Formula  Symmetry  Theory  Calculated E_g^dir [eV]  experiment
WSSe  R3m  HSE06  2.304  WSSe (alloy, P63/mmc): optical gap 1.77 eV (1 layer, micro-photoluminescence peak)